First-principles data

With GFN1-xTB (tight binding), we obtain for AlGa5P6 (Pm) (biaxial ε∥ = +1.5%, (001) plane) a mean atomic volume of 22.8 Å³/atom.

With DFT-PBEsol, we obtain for Cu3Au-type Zn3Ti a mean atomic volume of 14.3 Å³/atom. When Zn3Ti (Pm-3m) is measured, the volume is 15.20 Å³/atom (diffraction).

With PET-OMAD-S (machine-learned potential), we obtain for GeSn5 (P3m1) (-1.5% uniaxial strain along [0001]) a mean atomic volume of 32.5 Å³/atom.

With rev-vdW-DF2, we obtain for ordered WSe0.5Te1.5 (Imm2) a mean atomic volume of 24.4 Å³/atom.

With PET-MAD-S 1.6 (machine-learned potential), we obtain for ordered Hf0.5Ti1.5N (Amm2) (uniaxial strain ∥ [010]: +0.5%) a mean atomic volume of 13.1 Å³/atom.

Calculations on Hf2ZrPb3O9 (P4/mmm) (under 2.5 GPa) with DFT (LDA) yield a mean atomic volume of 13.5 Å³/atom.

With DFT-PBE, we obtain for SnSb (P6_3/mmc) a mean atomic volume of 30.1 Å³/atom. In experiments on SnSb (Fm-3m), the volume is 28.79 Å³/atom (diffraction).

With rigid-ion Morse (force field), we obtain for ZrGeSi2O8 (C2/m) a mean atomic volume of 9.6 Å³/atom.

Calculations on InYN2 (P4/nmm) with MACE-MPA-0+D3(BJ) (machine-learned potential) yield a mean atomic volume of 13.7 Å³/atom.

With DFT-r2SCAN, we obtain for ordered CdS0.5Se0.5 (P-4m2) (P-4m2-ordered, unlike-pair fraction 33%) a mean atomic volume of 27.1 Å³/atom.

Calculations on Zn2MgS2Se (Imm2) with PET-MAD-S 1.6 (machine-learned potential) yield a mean atomic volume of 21.6 Å³/atom.

With PET-OMat-S (machine-learned potential), we obtain for La2FeCoSi2 (P-4m2) (-1% biaxial strain in the (100) plane) a mean atomic volume of 19.6 Å³/atom.